{"compound": "BPS4", "space_group": "I-4", "method": "DFT (r2SCAN)", "remark": "doubtful: it includes the strain energy of another functional's geometry", "formation energy per atom [eV atom⁻¹]": -0.4}
{"compound": "HfSiC2", "space_group": "P-4m2", "method": "DFT-PBEsol", "formation energy per atom [eV atom⁻¹]": 0.0}
{"compound": "TiTaMoAl₅", "space_group": "P4/mmm, #123", "method": "DFT-PBEsol", "formation energy per atom [eV atom⁻¹]": -0.3}
{"compound": "Ti₂CN", "space_group": "P6̄m2, #187", "method": "PET-OMat-S (machine-learned potential)", "formation energy per atom [eV atom⁻¹]": -1.2}
{"compound": "NbVC₂", "space_group": "P6̄m2, #187", "method": "optB88-vdW", "formation energy per atom [eV atom⁻¹]": -0.4}
{"compound": "AlNbC₂", "space_group": "R3̄m, #166", "method": "PET-OMat-S (machine-learned potential)", "formation energy per atom [eV atom⁻¹]": 0.0}
{"compound": "ZrMoNb₂N₄", "space_group": "P6̄m2, #187", "method": "rev-vdW-DF2", "remark": "doubtful: it includes the strain energy of another functional's geometry", "formation energy per atom [eV atom⁻¹]": -1.2}
{"compound": "CaSi₂", "space_group": "I4₁/amd, #141", "method": "WC", "remark": "doubtful: it includes the strain energy of another functional's geometry", "formation energy per atom [eV atom⁻¹]": -0.4, "measured": "CaSi2 (R-3m): formation enthalpy -151 kJ/mol"}
{"compound": "cubic CsCdCl3", "space_group": "Pm-3m", "method": "DFT (r2SCAN)", "formation energy per atom [eV atom⁻¹]": -1.8, "measured": "CsCdCl3 (6-layer polytype, P63/mmc): formation enthalpy -1.81 eV/atom (powder, 298.1 K, solution calorimetry)"}
{"compound": "A15 Nb₃Ga", "method": "DFT-PBEsol", "formation energy per atom [eV atom⁻¹]": -0.2}
{"compound": "NiCuAl₂", "space_group": "P4/mmm, #123", "method": "PET-OMat-S (machine-learned potential)", "formation energy per atom [eV atom⁻¹]": -0.4}
{"compound": "La₃ZnAg₂", "space_group": "P3̄m1, #164", "method": "DFT-PBEsol", "formation energy per atom [eV atom⁻¹]": -0.2}